Calculated properties

β-manganous sulfide in F4̄3m, cubic / HSE / mean atomic volume: 22 Å3/atom [observed: volume = 21.95 Å³/atom (diffraction)]
ScCuSi in Pnma / GGA-PBE / mean atomic volume: 16 Å3/atom
tetragonal TiOsSb in P4/nmm, tetragonal / r2SCAN+rVV10 / mean atomic volume: 18 Å3/atom
SrAl2 in I41/amd / GGA-PBE / mean atomic volume: 28 Å3/atom
tetragonal AgGdS₂ in I4₁md, tetragonal / r2SCAN+rVV10 / mean atomic volume: 22 Å3/atom [observed: AgGdS2 (P21): volume = 22.65 Å³/atom (diffraction)]
monoclinic Sr₂Pd₂Sb in C2/c, monoclinic / r2SCAN+rVV10 / mean atomic volume: 25 Å3/atom
orthorhombic Li₂(OH)Cl (dilithium hydroxide chloride) in Cmcm, orthorhombic / r2SCAN+rVV10 / mean atomic volume: 11 Å3/atom
triclinic Zn₇In₁₁Ge₇P₂₅ in P1, triclinic / r²SCAN / mean atomic volume: 22 Å3/atom